Computed values

nickel cadmium fluoride (NiCdF6) in R-3, [0001] axis strained uniaxially by +1% / mBJ / calculated smallest direct gap 3.612 eV
Fe-Ir-Ni-Ga compound FeIrNiGa in F-43m / SevenNet-0 (machine-learned potential) (remark: doubtful: the cell is unstable against strain in DFT) / bulk modulus 201 GPa
Sn3PtSSe7 in Cm / rVV10 (remark: doubtful: the gap is so narrow that the bands may be crossed or inverted) / calculated band gap 0.13 eV
iridium germanide (IrGe) in P6_3/mmc / PET-OMAD-S (machine-learned potential) / formation energy -0.28 eV/atom; vs experimental value: IrGe (Pnma): formation enthalpy = -66.2 kJ/mol (by direct synthesis calorimetry)
SrGe2I6 in C2/m, under biaxial strain of -1% in the (001) plane / DFT-HSE06 / calculated band gap 2.95 eV
Mg2CdZnTe4 in I-42m / SCAN+rVV10 / mean electron effective mass 0.15 m_e
TiPt2Se3Te3 in P3m1 / rVV10 / formation energy -0.44 eV/atom
Lu-Pd-Al compound LuPdAl in Pnma / DFT-r2SCAN / volume 18.9 Å³/atom
Hf-Ag-Pd-Cu compound Hf4Ag3PdCu4 in Amm2 / DFT-r2SCAN / density 11.75 g/cm³ / mean distance to the nearest neighbour 2.750 Å
In5N2Sb3 in Immm / SevenNet-0 (machine-learned potential) / formation energy 0.33 eV/atom
Ag3HfF7 in Cm / DFT-r2SCAN / lattice constant a 7.711 Å / lattice constant b 7.537 Å / lattice constant c 6.238 Å / density 6.709 g/cm³ / mean distance to the nearest neighbour 2.129 Å / β of the conventional cell 119.9 °
Hg2Zn5S4Se3 in R3m / DFT-HSE06 / formation energy -0.68 eV/atom
SrTlB2O6 in R-3 / MACE-MPA-0 (machine-learned potential) / shear modulus (Hill average) 24.77 GPa / Young's modulus (Hill average) 66.69 GPa / elastic constant C11 128.9 GPa / elastic constant C12 64.68 GPa / elastic constant C13 51.42 GPa / elastic constant C33 81.40 GPa
Ti2Co2Al in Immm / DFT-HSE06 (remark: doubtful: the reference from which the result counts may be unsound) / formation energy -0.22 eV/atom
CaCu4P2 in R-3m / DFT-PBEsol / reflectance at 589 nm 46.98 % / refractive index at 589 nm 3.553 / extinction coefficient at 589 nm 2.465 / refractive index at 193 nm 1.811 / extinction coefficient at 193 nm 1.814
Ti-Mo-Al compound Ti3MoAl2 in P-3m1 / MS-B86bl / formation energy -0.38 eV/atom
Co-Au-Cu compound CoAu4Cu3 in Pmmm / DFT-HSE06 (remark: doubtful: the cell isn't fully relaxed) / calculated band gap 0.00 eV
Co-Cu compound CoCu in P-3m1, at 10 GPa / PBEsol+DMFT / calculated band gap 0.00 eV
Mo-Pd compound MoPd7 in I4/mmm, (100) in-plane biaxial strain of -2.25%, no out-of-plane cell relaxation / DFT-r2SCAN / density of states within about 0.2 eV of the Fermi level 0.804 states/eV per atom / energy relative to the unstrained cell 22.23 meV/atom / mean in-plane stress, positive in tension -11.36 GPa
zinc tin arsenide (Zn2SnAs3) in Cc / DFT-HSE06 (remark: doubtful: it includes the strain energy of another functional's geometry) / formation energy -0.16 eV/atom
Fe4Co6MnPd5 in P-1 / DFT-r2SCAN (remark: doubtful: it includes the strain energy of another functional's geometry) / formation energy 0.01 eV/atom
Mn-Co compound MnCo7 in Fm-3m, (001) in-plane biaxial strain of +2%, no out-of-plane cell relaxation / DFT-PBEsol / density of states within about 0.2 eV of the Fermi level 1.466 states/eV per atom / spin polarisation near the Fermi level -26.93 % / largest spin moment on one atom 2.256 μB / magnetocrystalline anisotropy (positive for an easy axis) 0.011 meV/atom / magnetocrystalline anisotropy per volume (positive for an easy axis) 0.164 MJ/m³ / orbital moment of the most magnetic element 0.019 μB
Fe-Co compound FeCo8 in I4/mmm / PET-OMat-S (machine-learned potential) / bulk modulus 175 GPa
Ru-Ni-Co-Al compound RuNi3Co3Al in R3m / DFT-r2SCAN / density 8.634 g/cm³ / mean distance to the nearest neighbour 2.414 Å / lattice constant a 4.037 Å / lattice constant c 19.66 Å / mean distance from the Co site to its 14 nearest neighbours 2.635 Å
ZrP2O6H2 in P-3m1, on the lattice of ZrP2O6F2 / HSE06+D3(BJ) / calculated smallest direct gap 6.188 eV
nickel lead fluoride (NiPbF6) in R-3 / DFT-r2SCAN / bulk modulus 36 GPa
Ti4C3O in Cmmm / TPSS / density of states within about 0.2 eV of the Fermi level 0.323 states/eV per atom
Sr3Ru2O7 in I4/mmm / DFT-r2SCAN / density of states within about 0.4 eV of the Fermi level 0.258 states/eV per atom / spin polarisation near the Fermi level -82.55 % / largest spin moment on one atom 1.252 μB
Mn-Fe-Pd compound Mn5Fe2Pd7 in P4/mmm, lattice parameters set to Mn5Fe2Ni7 values / DFT-HSE06 / net magnetic moment 2.18 μB/atom
V-W-Mo compound V3W6Mo2 in C2/m / DFT-HSE06 / density of states within about 0.4 eV of the Fermi level 0.392 states/eV per atom
Sc3AlGaN5 in Imm2 / PET-MAD-S 1.6 (machine-learned potential) / shear modulus (Hill average) 147.2 GPa / Young's modulus (Hill average) 358.0 GPa / Poisson's ratio (Hill average) 0.216 / longitudinal speed of sound in a polycrystal 9.195 km/s / transverse speed of sound in a polycrystal 5.534 km/s / elastic Debye temperature 834.2 K
γ-Cu3Sn in Fm-3m / DFT-r2SCAN / volume 14.1 Å³/atom; vs experimental value: Cu3Sn (Cmcm): volume = 14.28 Å³/atom (293 K, diffraction)